Co2Mn3Ni7 (P2/m) / MACE-MPA-0 (machine-learned potential) / formation energy per atom: -0.08 eV/atom
InN5Sc3Y (Imm2) / MACE-MPA-0 (machine-learned potential) / formation energy per atom: -1.42 eV/atom
CdO4Zn3 (P3m1) / PBE+D3(BJ) (remark: doubtful: it includes the strain energy of another functional's geometry) / formation energy per atom: -1.28 eV/atom
AlAs2Ga2InN2 (Cm) / DFT-r2SCAN / formation energy per atom: -0.33 eV/atom
HfO4Si (P4/nbm) / DFT-PBEsol / formation energy per atom: -3.21 eV/atom; vs lab value: HfO4Si (I41/amd): formation enthalpy = -2050 kJ/mol (powder, 298 K, drop solution calorimetry)
TiTaSi2 (Immm) / DFT-PBE / formation energy per atom: -0.40 eV/atom
AlGa4In3N8 (Pm) / PET-OMat-S (machine-learned potential) / formation energy per atom: -0.37 eV/atom
FePTe3 (C2/m) / PET-OMat-S (machine-learned potential) (remark: doubtful: it includes the strain energy of another functional's geometry) / formation energy per atom: 0.02 eV/atom
Al2Bi2KLiO12Ta2 (I4mm) / MACE-MPA-0+D3(BJ) (machine-learned potential) / formation energy per atom: -2.56 eV/atom
Au4V (I4/m) / PET-OMat-S (machine-learned potential) / formation energy per atom: -0.03 eV/atom
AuKS (Cmcm) / DFT-r2SCAN / formation energy per atom: -0.89 eV/atom
In2AlGa3N6 (Cm) / DFT-PBEsol (remark: doubtful: it includes the strain energy of another functional's geometry) / formation energy per atom: -0.46 eV/atom
In3ScTe4 (I-42m) / DFT-PBEsol (remark: doubtful: it includes the strain energy of another functional's geometry) / formation energy per atom: -0.45 eV/atom
C2CoN2S2 (C2/m) / DFT (LDA) / formation energy per atom: 0.06 eV/atom; vs lab value: formation enthalpy = 101 kJ/mol, or 0.15 eV/atom (298 K)
Ga2Cu (Fm-3m) / MACE-MPA-0 (machine-learned potential) / formation energy per atom: -0.11 eV/atom
AlF10Fe2Ga (C2/m) / DFT (LDA) / formation energy per atom: -2.76 eV/atom
MoNTi (I41md) / PET-MAD-S 1.6 (machine-learned potential) / formation energy per atom: -0.97 eV/atom
NbSe4 (P4/mcc) / DFT-PBE / formation energy per atom: -0.54 eV/atom
defect chalcopyrite CdGa2Se4 / DFT-r2SCAN (remark: doubtful: it includes the strain energy of another functional's geometry) / formation energy per atom: -0.74 eV/atom
BrRe3Se2Te2 (P-1) / DFT-PBE (remark: doubtful: it includes the strain energy of another functional's geometry) / formation energy per atom: -0.30 eV/atom
S7SeW4 (R3m), atomically thin sheet, 1 monolayer / PET-MAD-S 1.6+D3(BJ) (machine-learned potential) / formation energy per atom: -0.88 eV/atom
O3Sn2Zn (P21/m), atomically thin sheet, 1 monolayer / SevenNet-l3i5 (machine-learned potential) (remark: doubtful: it includes the strain energy of another functional's geometry) / formation energy per atom: -1.21 eV/atom
Cl2HfN2Ti (Pmm2), atomically thin sheet, 1 monolayer / DFT (LDA) (remark: doubtful: it includes the strain energy of another functional's geometry) / formation energy per atom: -1.96 eV/atom
Al5Ga7C3 (P1) / DFT-PBEsol (remark: doubtful: it includes the strain energy of another functional's geometry) / formation energy per atom: 0.34 eV/atom
Ni3Sb (Pmmn) / DFT-PBE / formation energy per atom: -0.15 eV/atom; vs lab value: formation enthalpy = -75.3 kJ/mol (δ)
orthorhombic GeNi / DFT-PBE (remark: doubtful: it includes the strain energy of another functional's geometry) / formation energy per atom: -0.22 eV/atom
Br6CdTi, atomically thin sheet / DFT-PBEsol / formation energy per atom: -1.19 eV/atom
Cd5S4Te (I-4m2) / DFT-r2SCAN / formation energy per atom: -0.75 eV/atom
Se4SnTa (P2/m) / DFT (LDA) (remark: doubtful: it includes the strain energy of another functional's geometry) / formation energy per atom: -0.53 eV/atom
PbSn2O3 (P21/m), sheet, 1 layer / rev-vdW-DF2 / formation energy per atom: -1.31 eV/atom
Au2Ge3K6Si5 (Pm) / DFT-r2SCAN / formation energy per atom: -0.24 eV/atom
Ni3Cu2Ag3Sn4 (P2/m) / PW91 (remark: doubtful: it includes the strain energy of another functional's geometry) / formation energy per atom: 0.00 eV/atom